First-principles data

Within PBEsol, Al in No. 139 (remark: doubtful: the k-mesh, or the interpolation on it, may be too coarse) is found to have an a-axis lattice constant of 2.827 Å, a unit-cell edge length c of 4.057 Å and an average distance from each atom to its closest neighbor of 2.827 Å.
Within LDA, Al substituting for Sn in SnSi7 in Amm2 (1 in 4) is found to have a theoretical occupied-unoccupied gap of 0.000 eV.
The neutral point defect Sc_In in ScInN₂ (scandium indium nitride) in No. 166 (28 atoms per supercell) was studied in HSE06, where its theoretical widest gap in the density of states around E_F equals 2.880 eV and its theoretical occupied-unoccupied gap equals 2.880 eV.
A (100) slab of NbTiO₄ (niobium titanium oxide) in No. 65 (10.0-Å-thick slab) was studied in PET-MAD-S 1.6 (machine-learned potential), where its surface energy σ equals 0.97 J/m2.
Within r²SCAN+D3(BJ), an isolated sheet of TiPtSe₂Te₂ in No. 8 (3 layers thick) (remark: doubtful) is found to have an electron affinity (EA) of 4.77 eV.
Sc3Al2N5 in C2/m was studied in PBEsol, where its mean atomic volume equals 10.1 Å³ per atom.
Measurements on CuO (C2/c) find a volume of 10.13 Å³/atom (diffraction). Within PBE, CuO in P42/mmc is found to have a mean atomic volume of 11.2 Å³ per atom.
A (112̄0) slab of SnSi₂ (tin silicide) in No. 156 (H-passivated thin film, t = 8.2 Å) was studied in PBE, where its E_vac − E_VBM equals 4.59 eV.
In the lab, SiO2 (amorphous) shows an ionisation energy of 9.4 eV. The (110) surface of stishovite (SiO2) in P42/mnm (12.0 Å film) was studied in LDA, where its E_vac − E_VBM equals 8.29 eV.
Within PBE+D3(BJ), orthorhombic ZnGeN₂ (100) in No. 33 (8.3-Å-thick slab) is found to have an E_vac − E_VBM of 5.55 eV.
The point defect K_Ba in cubic BaCl₂ in No. 225 (12.5% K doping) was studied in rVV10 (remark: doubtful), where its net spin magnetization integrated over the cell equals 0.329 Bohr magnetons and its largest single-site spin moment (m_max) equals 0.022 Bohr magnetons.
Within WC, Sc3B2Al3N8 in Pm is found to have a hole effective mass (harmonic mean over directions) of 1.449 m_0.
WIrO₄ (tungsten iridium oxide) in No. 113 was studied in PBEsol, where its ΔE_f equals -1.39 eV per atom.
The point defect Ga_Be in BeCdHgSe₃ (beryllium cadmium mercury selenide) in No. 156 (substitution level 1/4) was studied in r²SCAN (remark: doubtful: the moment doesn't fit the electron count, so bands are partly filled on this k-mesh), where its net spin magnetization integrated over the cell equals 0.667 Bohr magnetons and its largest single-site spin moment (m_max) equals 0.146 Bohr magnetons.
Within rev-vdW-DF2, SnO (tin oxide) in No. 31 is found to have a conduction-band effective mass of 0.34 m_0.
Within HSE06@PBE, a (112̄0) slab of InGaAlAs₃ (indium gallium aluminum arsenide) in No. 156 (6.1-Å-thick slab) is found to have an E_vac − E_VBM of 5.47 eV.